First-principles data

Crystal, Symmetry, Method, Remark, V/N [Å^3/atom], observed
TaRh2, Pnma, PET-OMAD-S (machine-learned potential), -, 14.8, -
CoN, F-43m, r²SCAN, -, 9.4, -
cubic Be6Mn8Si6O24SeS, P23, HSE06, not the ground state, 12.5, -
hexagonal diamond silicon, -, BLYP, -, 21.7, Si (Fd-3m): volume 20.02 Å³/atom (diffraction)
rhombohedral Al7P4As3, R3, revTPSS, -, 21.6, -
CaGeSeO6, P312, HSE06, -, 11.6, -
cubic Ag3PSe4, P-43m, PET-OMAD-S (machine-learned potential), -, 24.3, -
rhombohedral ScTi3Co8, R3m, r²SCAN, "doubtful: a missing or small moment may come from starting with too little spin, or none", 12.1, -